DFT results

CuH₃NBr [P2₁, no. 4] | HSE06 | calculated smallest direct gap: 2.889 eV
AgGe₂P₃ [Cc, no. 9] | revM11 (remark: doubtful) | calculated smallest direct gap: 4.603 eV
ordered Mg₀.₂₅Cd₀.₂₅Hg₀.₅Se [P3m1, no. 156], -3% biaxial strain in the (0001) plane, other dimensions held | r2SCANh | calculated smallest direct gap: 0.634 eV
C₁₁H₇AuIN [P1̄, no. 2], at 2 GPa | LDA | calculated smallest direct gap: 2.208 eV
KInS2 [Pccn], on the lattice of AgInS2 | RS-DDH (remark: doubtful: a control may not isolate what it is meant to, or may not be quite as described) | calculated smallest direct gap: 2.874 eV | median energy of the optical transitions: 7.197 eV
ZrP₂O₆H₂ [P3̄m1, no. 164], +1.6% biaxial strain in the (0001) plane, other dimensions held | HSE06+D3 | calculated smallest direct gap: 5.930 eV | energy relative to the unstrained cell: 4.198 meV/atom | mean in-plane stress, positive in tension: 3.638 GPa
ZnSnGePAs [P1], +1% biaxial strain in the (001) plane | HSE03+SOC | calculated smallest direct gap: 0.495 eV
ordered Ba₀.₂₅Ca₀.₇₅O [Cmmm, no. 65], at 1.5 GPa | TPSS | calculated smallest direct gap: 2.891 eV
PbTi₂SnO₆ [Fm3̄m, no. 225], at 4 GPa | PBEsol | calculated smallest direct gap: 1.204 eV
ScBiO3 [Cc], at 2.5 GPa | HSE06 | calculated smallest direct gap: 3.894 eV
TiSn₂S₅Se [Cm, no. 8] | HSE06+D3 | calculated smallest direct gap: 1.445 eV
ordered In₀.₂₅Ga₀.₂₅Al₀.₅P₀.₅Sb₀.₂₅As₀.₂₅ [Cm, no. 8], -3% biaxial strain in the (010) plane, other dimensions held | r2SCAN+rVV10 | calculated smallest direct gap: 0.490 eV
Ag₂GeS₃ [Cc, no. 9] | HSE06 | calculated smallest direct gap: 1.370 eV; vs measured: Ag2GeS3 (Cmc21): smallest direct gap 2.13 eV (powder, UV-vis diffuse reflectance)
ordered Cd₀.₆₂₅Hg₀.₃₇₅S [P3m1, no. 156], -0.8% biaxial strain in the (11-20) plane | HSE06 | calculated smallest direct gap: 1.239 eV
Ti₂Sn₃S₅Se₅ [Cm, no. 8], +4.5% biaxial strain in the (001) plane, other dimensions held | rev-vdW-DF2 (remark: doubtful: the gap is so narrow that the bands may be crossed or inverted) | calculated smallest direct gap: 0.341 eV
Mg₄CdHgTe₆ [P1, no. 1] | r2SCAN | calculated smallest direct gap: 1.925 eV
RbAgF₆ [R3̄, no. 148] | LDA | calculated smallest direct gap: 1.735 eV
C₁₀H₆Cl₂N₂S₂ [P1̄, no. 2], at 2 GPa | HSE06+D3(BJ) | calculated smallest direct gap: 3.123 eV | hole mass (harmonic mean over directions): 3.646 m_e
C₄H₇I₂NS₂ [Cc, no. 9], at 5 GPa | HISS | calculated smallest direct gap: 3.631 eV
Mg₅HgSe₃Te₃ [P3m1, no. 156] | HSE06 | calculated smallest direct gap: 1.553 eV
Mo₂VReS₈ [Imm2, no. 44] | TASK | calculated smallest direct gap: 1.153 eV
InGa3O6 [Cm] | TPSS | calculated smallest direct gap: 1.850 eV; vs measured: In0.5Ga1.5O3 (alloy, monoclinic beta-Ga2O3 type (dominant), C2/m): band gap 4.55 eV (film)
SnSiO4 [P312], -1.5% biaxial strain in the (0001) plane | PBEsol0 (remark: doubtful: the cell's symmetry or starting geometry may have kept it from a lower structure) | calculated smallest direct gap: 4.409 eV
Pb2CdBeTe4 [P3m1] | HSE06 | calculated smallest direct gap: 1.371 eV | hole mass (harmonic mean over directions): 0.528 m_e